Calculated properties

With r²SCAN+U, we obtain for NaFe2O3 [P2] a highest magnetic moment on any atom of 3.88 Bohr magnetons, a volume magnetization μ_0M of 0.00 T and a lowest energy among non-FM spin configurations, referenced to FM of -32 meV per magnetic atom.
With r²SCAN+U, we obtain for AlB4Mn3O16Pb4 [P-1] a calculated minimum direct band gap of 1.36 eV.
Calculations on Nb2O11SrV2 [R-3m] with r2SCAN yield a formation enthalpy of -2.9 eV per atom.
Calculations on tavorite-type FFeLiO4P with r2SCAN yield a density of 3.38 g/cm³, a formation energy with respect to competing phases of -15 meV per atom and an E_coh per atom of 5.12 eV per atom.
With PBE, we obtain for Al2BeO4 [Fd-3m] a formation enthalpy of -2.9 eV per atom. In the lab, Al2BeO4 (chrysoberyl, Pnma) shows a formation enthalpy of -2300.8 kJ/mol, or -3.4066 eV/atom (298.15 K).
Calculations on Mg2O5Te [C2/c] with r2SCAN yield a magnetic moment per atom of 0.0 μB/atom.
With r2SCAN, we obtain for Ga2Ge4Sr [Cmcm] a magnetic moment per atom of 0.0 μB/atom.
Calculations on Al2B2Na2O7 [P-3] with r²SCAN+rVV10 yield a volume per atom of 14 Å^3/atom. In experiments on Al2B2Na2O7 (P-31c), the volume is 11.78 Å³/atom (diffraction).